Calculated properties

At the PBEsol level, Zr2HfGeO8 (space group Amm2) shows a calculated band gap of 2.5 eV. At the HSE06@PBE level, hexagonal La2O3 (+1.5% biaxial strain in (10-10), no Poisson relaxation) shows a calculated band gap of 5.7 eV. Experiment gives unstrained La2O3 (P-3m1) a band gap of 5.7 eV. At the rev-vdW-DF2 level, SnZrBa2O6 (space group Fm-3m) shows a calculated band gap of 4.1 eV. Experiment gives BaZr0.5Sn0.5O3 (alloy, Pm-3m) a band gap of 4.2 eV (UV-vis diffuse reflectance at room temperature). According to GW (G0W0@LDA), KNbO3 (space group P4mm) has a calculated band gap of 2.9 eV. According to PBEsol, Zn3MgSe2Te2 (space group P3m1) (biaxial ε_∥ = +0.8%, (0001) plane) has a calculated band gap of 0.7 eV. At the revPBE+D3(BJ) level, Al3PAs2 (space group P3m1) shows a calculated band gap of 1.5 eV. According to LDA, AlGaIn2O6 (space group Cm) (biaxial ε_∥ = -3.6%, (100) plane) has a calculated band gap of 1.9 eV. According to PBE, Sn4Ge3Pb3 (space group Imm2) has a calculated band gap of 0.0 eV. According to TASK, Ge3Si (space group P-4m2) (+1.5% uniaxial strain parallel to [100]) has a calculated band gap of 0.6 eV. According to vdW-DF2, Mn2ZnS3 (space group C2/m) (C2/m order) (remark: not the ground state) has a calculated band gap of 0.0 eV. According to WC, SnCd3Te4 (space group R3m) (in the unit cell of SnGe3Te4) has a calculated band gap of 0.0 eV. According to PBE, ZrCo2Si2 (space group I4/mmm) (+3% uniaxial strain parallel to [001]) has a calculated band gap of 0.0 eV.